TM gives aluminum on the mercury site in mercury tetraborate (HgB4O7) in Pmn21, No. 31 (1 out of 4) (remark: doubtful: it includes the strain energy of another functional's geometry) a substitution energy of -2.76 eV.

HISS predicts that IrNiCu2Ag3 in Cm, No. 8 has a density of states within about 0.4 eV of the Fermi energy of 0.348 states/eV per atom and an enthalpy of mixing ΔH_mix from the Cm end members IrNiCu5 and IrNiAg5 of 57.90 meV/atom.

PBEsol gives a neutral Ni vacancy (site 3 of 3) in Fe2CoNi5 in Pbam (32-atom cell) a density of states within about 0.4 eV of the Fermi energy of 0.833 states/eV per atom, a spin polarisation near the Fermi level of -49.04 %, a net μ_spin per cell of 40.25 μ_B and a maximum atom-resolved spin moment of 2.843 μ_B.

SevenNet-l3i5 (machine-learned potential) gives calcium on the magnesium site (6-fold site) in Mg2PdO4 in Imma, No. 74 (1 out of 16) a substitution energy of 0.01 eV.

r²SCAN gives a neutral missing zirconium atom (14-fold site) in Zr4Ru5Ga in P4/mmm, No. 123 (40-atom simulation cell) a density of states within about 0.4 eV of the Fermi energy of 0.401 states/eV per atom.

HSE06 gives the MgY2Ag (110) surface in P4/mmm, No. 123 (slab thickness = 13.0 Å) a density of states within about 0.2 eV of the Fermi energy of 0.873 states/eV per atom.

Measurements on BaCaC2O6 (P21/m) find a volume of 13.32 Å³/atom (diffraction). r²SCAN gives BaCaC2O6 in P21/m a cell volume per atom of 13.3 A^3/atom.

HSE06 gives the CaTl2Br4 (100) surface in C2/m, No. 12 (slab thickness = 6.1 Å) a calculated bandgap energy of 4.30 eV.

r²SCAN predicts that the D022 WNi3 (100) surface (slab thickness = 8.9 Å) has a density of states within about 0.2 eV of the Fermi energy of 0.778 states/eV per atom.

r2SCAN+SOC gives Pt2Sn in I4/mmm, No. 139 a density of states within about 0.2 eV of the Fermi energy of 0.341 states/eV per atom and an average vF of 10.22 10⁵ m/s.

rev-vdW-DF2 gives a neutral missing molybdenum atom (site 3 of 3) in NbMo3S2Se6 in P3m1, No. 156 (36-atom simulation cell) a density of states within about 0.4 eV of the Fermi energy of 0.446 states/eV per atom.

PBEsol gives Hf2TiVN4 in R-3m, No. 166 a B0 of 285 GPa.

HSE06 gives sulfur on the oxygen site (site 2 of 3) in tellurium(IV) oxide (TeO2) in Ima2, No. 46 (1 out of 32) (remark: doubtful: it includes the strain energy of another functional's geometry) a substitution energy of 2.45 eV.

HSE06 gives the Rb2TcBr2I4 (110) surface in C2/m, No. 12 (slab thickness = 12.3 Å) a density of states within about 0.2 eV of the Fermi energy of 0.417 states/eV per atom.

r2SCAN+rVV10 predicts that cobalt on the copper site (site 1 of 2) in Y-124 (Y124) (12.5% Co doping) has a spin polarisation near the Fermi level of -12.98 %, a net μ_spin per cell of 3.022 μ_B and a maximum atom-resolved spin moment of 1.746 μ_B.

PET-OMat-S+D3(BJ) (machine-learned potential) predicts that a neutral missing aluminum atom (site 1 of 2) in InAlO3 in R3, No. 146 (relative to the pure elements, supercell of 40 atoms) has a formation energy of 12.20 eV.

As measured, undoped TiS3 (P21/m) has an optical gap of 1.0 eV (rounded literature value). DD-PBE0 predicts that manganese on the sulfur site (site 1 of 3) in titanium trisulphide (TiS3) in P21/m, No. 11 (1 out of 24) (remark: doubtful) has a calculated largest spacing between adjacent energy levels near the Fermi level of 0.297 eV.

r²SCAN predicts that the LaZrPd2 (110) surface in P4/mmm, No. 123 (slab thickness = 7.1 Å) has an average nearest-neighbor distance of 2.838 Å, a vertical distance between the film's topmost and bottommost nuclei of 5.440 Å and a shortest interatomic distance of 2.681 Å.

PBEsol predicts that a thin (10-10)-oriented layer of Ca3MnGa3Ge2 (thickness ≈ 12 Å, indices referred to the ordered cell, Mg substituted for the outermost Ca) has a calculated bandgap energy of 0.00 eV.

HSE06 gives the Ru4Ni (110) surface in Immm, No. 71 (slab thickness = 8.6 Å) a density of states within about 0.2 eV of the Fermi energy of 0.932 states/eV per atom.

vdW-DF3-opt2 gives arsenic on the selenium site in ordered Mg0.5Zn0.5Se0.5Te0.5 in R3m, No. 160 (1 out of 7) (remark: doubtful: it includes the strain energy of another functional's geometry) a substitution energy of 2.44 eV.

PBEsol predicts that a neutral missing silver atom (5-fold site) in La2Ag3InAl4 in P-4m2, No. 115 (relative to the pure elements, supercell of 30 atoms) has a formation energy of 0.86 eV.

r²SCAN predicts that indium on the tin site in CaSn2S3 in I4/mmm, No. 139 (1 out of 10) has a cell parameter a of 4.072 Å, a unit-cell parameter c of 17.43 Å, an average of the 6 shortest interatomic distances from the doping site of 2.885 Å and a change in average atomic volume of -0.617 %.

PBEsol predicts that Nb substituting for Hf in VHf2TaC4 in R-3m (1 in 8) has a density of states within about 0.4 eV of the Fermi energy of 0.340 states/eV per atom.

HSE06 predicts that ordered Cd0.8Hg0.2S0.2Se0.8 in Imm2, No. 44 has a cell volume per atom of 28.4 A^3/atom.

HSEsol gives the (101) face of yttrium selenide fluoride (YSeF) in P4/nmm, No. 129 (slab thickness = 10.1 Å) a CBM depth below vacuum of 2.33 eV.

optB88-vdW gives the BaPdIn (10-10) surface in P-62m, No. 189 (slab thickness = 20.1 Å) a density of states within about 0.2 eV of the Fermi energy of 0.536 states/eV per atom.

r²SCAN gives tin on the gallium site in TaMn2Ga in P4/mmm, No. 123 (1 out of 8) (remark: doubtful: the cells may be in different spin or electronic states, so their differences needn't come from the stated change) a density of states within about 0.4 eV of the Fermi energy of 0.573 states/eV per atom, a spin polarisation near the Fermi level of 17.04 %, a net μ_spin per cell of 34.65 μ_B and a maximum atom-resolved spin moment of 2.963 μ_B.

B3LYP predicts that neutral antisite arsenic on the aluminum sublattice (site 7 of 7) in Al7P4As2Sb in R3m, No. 160 (56-atom simulation cell) has a calculated largest spacing between adjacent energy levels near the Fermi level of 0.896 eV and a calculated occupied-unoccupied gap of 0.896 eV.

HSE06 predicts that the ScInZnSe3 (100) surface in P21/m, No. 11 (slab thickness = 14.6 Å) has an ionization potential (IP) of 5.29 eV.

HSEsol gives ordered ScPt5Sb0.5As0.5 in I4/mmm, No. 139 (remark: doubtful: it includes the strain energy of another functional's geometry) an enthalpy of mixing ΔH_mix from the P4/mmm end members ScPt5Sb and ScPt5As of 14.96 meV/atom.

HSE06 gives the (001) surface of IrPTe in P21/c (12.1 Å film) an ionization potential (IP) of 5.10 eV.